Simulation summary

We ran HSE06+D3(BJ) on a niobium substitutional on tin in ZrTi2SnS8 in P2/m (site fraction 1/4) and found that its computed widest band gap in the vicinity of the Fermi level is 0.539 eV and its computed ε(lowest unoccupied) − ε(highest occupied) is 0.000 eV. When a phosphorus substitutional on sulfur in BeCd3S4 in P-43m (site fraction 1/16) is calculated with HSE06 hybrid DFT, the computed widest band gap in the vicinity of the Fermi level is 2.223 eV and the computed ε(lowest unoccupied) − ε(highest occupied) is 0.000 eV. When a boron substitutional on nitrogen in pyrite-type SiN2 (site fraction 1/16) is calculated with GW (G0W0@HSE06), the computed widest band gap in the vicinity of the Fermi level is 3.238 eV and the computed ε(lowest unoccupied) − ε(highest occupied) is 1.476 eV. When a phosphorus substitutional on vanadium in monoclinic lanthanum vanadate (doped with 12.5% phosphorus) is calculated with B1WC, the computed widest band gap in the vicinity of the Fermi level is 5.125 eV and the computed ε(lowest unoccupied) − ε(highest occupied) is 5.125 eV. Experiment gives LaVO4 (P21/c) an optical gap of 3.4 eV (roughly, from a Tauc plot that assumes an indirect gap, at room temperature, by diffuse reflectance, on a polycrystal). When TlSnBr3 in R3c is calculated with DFT (PBEsol), the computed widest band gap in the vicinity of the Fermi level is 1.310 eV and the computed ε(lowest unoccupied) − ε(highest occupied) is 1.310 eV. When an indium substitutional on lead (site 2 of 2) in Pb2TiSnO6 in R3 (site fraction 1/8) is calculated with HSE06 hybrid DFT, the computed widest band gap in the vicinity of the Fermi level is 2.929 eV, the computed ε(lowest unoccupied) − ε(highest occupied) is 0.292 eV, the total spin magnetic moment of the cell is 1 Bohr magnetons and the maximum site-projected spin moment is 0.232 Bohr magnetons. We ran HSE06 hybrid DFT on a lithium substitutional on germanium (site 2 of 2) in Ge2ZrTiO6 in R3m (site fraction 1/6) and found that its computed widest band gap in the vicinity of the Fermi level is 1.645 eV, its computed ε(lowest unoccupied) − ε(highest occupied) is 1.133 eV, its total spin magnetic moment of the cell is 1 Bohr magnetons and its maximum site-projected spin moment is 0.380 Bohr magnetons. We ran BLYP on InGaAl3N5 in Cm and found that its computed widest band gap in the vicinity of the Fermi level is 2.071 eV and its computed ε(lowest unoccupied) − ε(highest occupied) is 2.071 eV. When a gallium substitutional on tin in thallium tin trichloride (TlSnCl3) in P-1 (site fraction 1/6) is calculated with DD-PBE0 (remark: doubtful), the computed widest band gap in the vicinity of the Fermi level is 1.958 eV. We ran HSE06 hybrid DFT on a selenium substitutional on bromine (4-fold site) in Na2FeBr4 in Cmmm (site fraction 1/16) (remark: doubtful) and found that its computed widest band gap in the vicinity of the Fermi level is 1.941 eV. We ran HSE06 hybrid DFT on Se substituting for S in Cs3KS2 in P-4m2 (1 in 8) and found that its computed widest band gap in the vicinity of the Fermi level is 2.723 eV and its computed ε(lowest unoccupied) − ε(highest occupied) is 2.723 eV. We ran HSE06 hybrid DFT on brownmillerite-type Sr2In2O5 and found that its computed widest band gap in the vicinity of the Fermi level is 2.293 eV and its computed ε(lowest unoccupied) − ε(highest occupied) is 2.293 eV. When Na2Pd3O4 in Immm is calculated with DD-RSH-CAM, the computed widest band gap in the vicinity of the Fermi level is 2.762 eV and the computed ε(lowest unoccupied) − ε(highest occupied) is 2.762 eV. We ran r2SCAN+rVV10 on a hafnium substitutional on vanadium in V4Co5Sb5 in I-4 (site fraction 1/8) and found that its computed widest band gap in the vicinity of the Fermi level is 0.841 eV and its computed ε(lowest unoccupied) − ε(highest occupied) is 0.000 eV. We ran HSE06 hybrid DFT on a silicon substitutional on arsenic (site 2 of 2) in ordered AlAs0.8Sb0.2 in Cm (site fraction 1/12) and found that its computed widest band gap in the vicinity of the Fermi level is 1.489 eV and its computed ε(lowest unoccupied) − ε(highest occupied) is 0.000 eV. We ran HSE06 hybrid DFT on a sulfur substitutional on oxygen in NaPdO6I in P312 (doped with 16.7% sulfur) and found that its computed widest band gap in the vicinity of the Fermi level is 2.533 eV and its computed ε(lowest unoccupied) − ε(highest occupied) is 2.533 eV. We ran AM05 on Be2SnSiP4 in I-4 and found that its computed widest band gap in the vicinity of the Fermi level is 0.880 eV and its computed ε(lowest unoccupied) − ε(highest occupied) is 0.880 eV. When stannite CZTSe is calculated with M06-SX (remark: doubtful), the computed widest band gap in the vicinity of the Fermi level is 0.902 eV. As measured, Cu2ZnSnSe4 (tetragonal (kesterite or stannite), I-4) has a band gap of 0.95 eV (300 K, spectroscopic ellipsometry). We ran HSE06+D3(BJ) on CdAt2 in C2/m and found that its computed widest band gap in the vicinity of the Fermi level is 2.008 eV and its computed ε(lowest unoccupied) − ε(highest occupied) is 2.008 eV. We ran GW (G0W0@r2SCAN) on the neutral oxygen interstitial in chalcopyrite zinc germanium nitride (32 atoms per supercell) and found that its computed widest band gap in the vicinity of the Fermi level is 2.757 eV and its computed ε(lowest unoccupied) − ε(highest occupied) is 2.757 eV. In experiments on undoped ZnGeN2 (Pna21), the band gap is 3.2 eV (powder, diffuse reflectance at room temperature). We ran AM05 on the neutral hydrogen interstitial in Mg4HfSnO8 in F-43m (28 atoms per supercell) and found that its computed widest band gap in the vicinity of the Fermi level is 2.400 eV and its computed ε(lowest unoccupied) − ε(highest occupied) is 0.000 eV. When Cd2ZnO3 in Imm2 is calculated with HSE06 hybrid DFT, the computed widest band gap in the vicinity of the Fermi level is 1.273 eV and the computed ε(lowest unoccupied) − ε(highest occupied) is 1.273 eV. When In7P4As3 in Cm is calculated with HSE06 hybrid DFT, the computed widest band gap in the vicinity of the Fermi level is 0.878 eV and the computed ε(lowest unoccupied) − ε(highest occupied) is 0.878 eV. When an aluminum substitutional on zinc in CdZnGeSe4 in I-4 (site fraction 1/5) is calculated with WC, the computed widest band gap in the vicinity of the Fermi level is 0.704 eV and the computed ε(lowest unoccupied) − ε(highest occupied) is 0.000 eV. When a scandium substitutional on calcium in lime (CaO) (doped with 12.5% scandium) is calculated with DFT-LDA, the computed widest band gap in the vicinity of the Fermi level is 3.095 eV and the computed ε(lowest unoccupied) − ε(highest occupied) is 0.000 eV. Experiment gives undoped CaO (Fm-3m) a band gap of 6.9 eV (direct, optical). When a bismuth substitutional on tellurium in cesium tellurite (Cs2TeO3) in P3 (site fraction 1/6) is calculated with mTASK, the computed widest band gap in the vicinity of the Fermi level is 4.196 eV and the computed ε(lowest unoccupied) − ε(highest occupied) is 1.215 eV. When an arsenic substitutional on oxygen in Cs3TeO4F in P-43m (site fraction 1/16) is calculated with DD-r2SCANH (remark: doubtful), the computed widest band gap in the vicinity of the Fermi level is 2.133 eV. When a scandium substitutional on titanium in pseudobrookite-type aluminium titanate (site fraction 1/6) is calculated with HSE06 hybrid DFT, the computed widest band gap in the vicinity of the Fermi level is 4.448 eV and the computed ε(lowest unoccupied) − ε(highest occupied) is 0.000 eV. We ran r2SCAN meta-GGA on a neutral Hf vacancy (site 1 of 2) in Hf2Se3 in P21/m (30-atom cell) and found that its computed widest band gap in the vicinity of the Fermi level is 0.359 eV and its computed ε(lowest unoccupied) − ε(highest occupied) is 0.000 eV. When a tellurium substitutional on phosphorus (4-fold site) in MgP2 in Cmce (site fraction 1/24) is calculated with r2SCAN+SOC, the computed widest band gap in the vicinity of the Fermi level is 0.730 eV and the computed ε(lowest unoccupied) − ε(highest occupied) is 0.000 eV. When a silicon substitutional on aluminum (site 3 of 3) in ordered Sc0.5Al0.5N in C2/m (site fraction 1/8) is calculated with HSE06 hybrid DFT, the computed widest band gap in the vicinity of the Fermi level is 1.789 eV and the computed ε(lowest unoccupied) − ε(highest occupied) is 0.000 eV. We ran DD-RSH-CAM on a carbon substitutional on germanium (site 1 of 2) in germanium diselenide (GeSe2) in Fdd2 (site fraction 1/12) and found that its computed widest band gap in the vicinity of the Fermi level is 2.715 eV and its computed ε(lowest unoccupied) − ε(highest occupied) is 2.715 eV. Experiment gives undoped GeSe2 (amorphous) an optical gap of 2.2 eV (optical absorption).